DFT results

InLi5Br8 (space group F-43m) by r²SCAN+rVV10 → volume 24.8 Å³/atom
Al4MnSr (space group Pmma) by r²SCAN → volume 19.8 Å³/atom
C17H15BrO2 (space group P21) by r²SCAN+rVV10 → volume 9.5 Å³/atom
PaCeO4 (space group I41/amd) by r²SCAN → volume 13.7 Å³/atom
In2CuLa6 (space group P-62m) by r²SCAN → volume 32.0 Å³/atom
C10H10Cl2O3 (space group P21) by r²SCAN+rVV10 → volume 10.0 Å³/atom
Fe3ZnSr4O12 (space group Im-3m) by r²SCAN+U → volume 11.5 Å³/atom
Au5Ag3 (space group Pmm2) by r²SCAN → volume 17.4 Å³/atom
CoCu2GdRa2O7 (space group Pmmm) by r²SCAN+U → volume 14.1 Å³/atom
ZnSn2 (space group Fm-3m) by r²SCAN → volume 24.9 Å³/atom
Mg2Rh4Zn2B (space group I4/mmm) by r²SCAN → volume 13.6 Å³/atom
Ni4ZrSi2 (space group P42/mnm) by r²SCAN → volume 12.5 Å³/atom
FeC6N2H4Br2 (space group Pmc21) by r²SCAN+rVV10 → volume 14.3 Å³/atom; vs expt.: volume = 14.87 Å³/atom (298 K, diffraction)
VCoS2 (space group Pnma) by r²SCAN → volume 15.4 Å³/atom
ordered Mg1.5Zn0.5In (space group Ibam) by r²SCAN → volume 22.2 Å³/atom
BeW2B (space group Amm2) by r²SCAN → volume 10.8 Å³/atom
ReThCl (space group P-3m1) by r²SCAN+rVV10 → volume 26.4 Å³/atom
C11H13NO4 (space group P-1) by r²SCAN+rVV10 → volume 8.6 Å³/atom
In5RhDy (space group P4/mmm) by r²SCAN → volume 22.7 Å³/atom
Ca4Pd2Ga3 (space group C2/m) by r²SCAN → volume 23.9 Å³/atom
HfTiSn (space group P63/mmc) by r²SCAN → volume 19.6 Å³/atom
Nb6CP2 (space group P21/c) by r²SCAN → volume 15.4 Å³/atom
GaCa2NaCl6 (space group R3) by r²SCAN+rVV10 → volume 27.0 Å³/atom
Ga3PbCs2F12 (space group R-3m) by r²SCAN → volume 16.5 Å³/atom